Computed values

Within DFT (PBEsol), hafnium tantalum vanadium germanide (HfTaV2Ge2) (P4mm) is found to have a DOS near EF (about ±0.2 eV) of 0.405 states/eV per atom, a modulus of rigidity (Hill average) of 64.03 GPa, an E_Hill of 172.4 GPa, an elastic stiffness c11 of 232.4 GPa, an elastic stiffness c12 of 213.3 GPa and an elastic stiffness c13 of 109.4 GPa.
Nb3Mo2Cu2 intermetallic (R3m) (pressurized to 1.5 GPa) was studied in DFT (PBEsol) (remark: doubtful: the average over energy may be far from the value at the Fermi level itself, and can even change the other way), where its DOS near EF (about ±0.2 eV) equals 1.117 states/eV per atom.
Within r2SCAN meta-GGA, Co4CdIn3 intermetallic (P4/mmm) is found to have a DOS near EF (about ±0.2 eV) of 0.530 states/eV per atom, a modulus of rigidity (Hill average) of 72.25 GPa, an E_Hill of 186.6 GPa, an elastic stiffness c11 of 211.3 GPa, an elastic stiffness c12 of 120.6 GPa and an elastic stiffness c13 of 115.8 GPa.
Ti2Co intermetallic (I4/mmm) (+2.4% strain along the [110] axis, no transverse cell relaxation) was studied in DFT-LDA, where its DOS near EF (about ±0.2 eV) equals 1.003 states/eV per atom, its average vF equals 2.537 10⁵ m/s and its largest atomic spin magnetic moment equals 0.000 μB.
nickel ruthenium fluoride (NiRuF6) (P312) (-3% strain along the [1-100] axis, no transverse cell relaxation) was studied in r2SCAN meta-GGA, where its DOS near EF (about ±0.2 eV) equals 0.613 states/eV per atom, its spin polarization ratio near the Fermi energy equals -100 %, its largest atomic spin magnetic moment equals 1.767 μB, its strain energy per atom equals 4.950 meV atom⁻¹ and its axial stress under uniaxial loading (tensile positive) equals -3.865 GPa.
Within LDA (VWN), titanium palladium silicide (TiPdSi) (P-62m) is found to have a DOS near EF (about ±0.2 eV) of 0.576 states/eV per atom.
Co7Al intermetallic (Fm-3m) was studied in OFR2, where its DOS near EF (about ±0.2 eV) equals 0.927 states/eV per atom, its spin polarization ratio near the Fermi energy equals -57.10 % and its largest atomic spin magnetic moment equals 1.644 μB.
BaSrFe2O6 (P4/mmm) (+4.5% shear strain between [001] and [100]) was studied in DFT (PBEsol), where its DOS near EF (about ±0.2 eV) equals 0.220 states/eV per atom, its largest atomic spin magnetic moment equals 2.881 μB, its strain energy per atom equals 8.099 meV atom⁻¹ and its shear stress σs equals 5.030 GPa.
Within DFT (PBEsol), L12 VPd3 ((001) plane strained biaxially by -1%) is found to have a DOS near EF (about ±0.2 eV) of 1.150 states/eV per atom, a spin polarization ratio near the Fermi energy of 88.48 %, a largest atomic spin magnetic moment of 1.263 μB, a strain energy per atom of 2.831 meV atom⁻¹ and a ⟨σ∥⟩ (tension positive) of -2.961 GPa.
scandium magnesium zinc oxide (Sc6MgZnO2) (Fm-3m) ((110) plane strained biaxially by +0.8%) was studied in HSE06 hybrid DFT, where its DOS near EF (about ±0.2 eV) equals 0.418 states/eV per atom, its strain energy per atom equals 1.583 meV atom⁻¹ and its ⟨σ∥⟩ (tension positive) equals 1.788 GPa.
SnSeHBr (R3m) was studied in DFT-LDA, where its DOS near EF (about ±0.2 eV) equals 0.547 states/eV per atom, its average vF equals 3.851 10⁵ m/s, its elastic stiffness c11 equals -6.66 GPa, its elastic stiffness c12 equals 123.2 GPa, its elastic stiffness c13 equals 44.65 GPa and its elastic stiffness c33 equals 85.16 GPa.
TiCo7 intermetallic (Fm-3m) ((001) plane strained biaxially by -1.5%) was studied in vdW-DF2, where its DOS near EF (about ±0.2 eV) equals 1.386 states/eV per atom, its spin polarization ratio near the Fermi energy equals -27.47 % and its largest atomic spin magnetic moment equals 1.226 μB.
Within MS-B86bl, NaCl-type scandium phosphide is found to have a DOS near EF (about ±0.2 eV) of 0.106 states/eV per atom.
Measurements on MnTe (P63/mmc) find an ordered moment of 4.62 μB (for Mn, at 2 K, by neutron diffraction, on a single crystal). Within DFT-LDA, MnTe (manganese telluride) (P63/mmc) (remark: not the ground state; doubtful: it relaxed to a cell whose proportions differ from the given one's by over 8%) is found to have a DOS near EF (about ±0.2 eV) of 0.953 states/eV per atom, an average vF of 3.243 10⁵ m/s and a largest atomic spin magnetic moment of 0.000 μB.
Within HSE06 hybrid DFT, Pd6In2SnSb (P-6m2) is found to have a DOS near EF (about ±0.2 eV) of 0.363 states/eV per atom.
Au2CuIn (Pmmn) was studied in r2SCAN-L, where its DOS near EF (about ±0.2 eV) equals 0.302 states/eV per atom.
strontium chromium sulfide (SrCrS2) (P4/nmm) was studied in r2SCAN meta-GGA, where its DOS near EF (about ±0.2 eV) equals 0.140 states/eV per atom, its spin polarization ratio near the Fermi energy equals 99.29 % and its largest atomic spin magnetic moment equals 3.644 μB.
Within HISS, Ti3SbO2 (P-3m1) (at 12 GPa) is found to have a DOS near EF (about ±0.2 eV) of 0.461 states/eV per atom.
Within DFT-LDA, LaY2Co2B2O3 (I4/mmm) (+1% biaxial strain in the (001) plane) is found to have a DOS near EF (about ±0.2 eV) of 0.329 states/eV per atom.
Within HSE06 hybrid DFT, Pt2Ge3Se5 (R-3m) (pressurized to 12 GPa) (remark: doubtful) is found to have a DOS near EF (about ±0.2 eV) of 0.333 states/eV per atom.
Within r2SCAN meta-GGA, V3W2Al intermetallic (P4/mmm) is found to have a DOS near EF (about ±0.2 eV) of 0.708 states/eV per atom, a modulus of rigidity (Hill average) of 83.41 GPa, an E_Hill of 221.1 GPa, an elastic stiffness c11 of 354.2 GPa, an elastic stiffness c12 of 160.7 GPa and an elastic stiffness c13 of 135.7 GPa.
Ta3W2Mo3 (Pmmm) (-1% biaxial strain in the (001) plane) was studied in MN15-L, where its DOS near EF (about ±0.2 eV) equals 0.491 states/eV per atom.
Ta4Ir (I4/m) was studied in DFT-LDA, where its DOS near EF (about ±0.2 eV) equals 0.586 states/eV per atom.
Ca2ZnSn2 intermetallic (C2/m) was studied in DFT (PBEsol), where its DOS near EF (about ±0.2 eV) equals 0.333 states/eV per atom.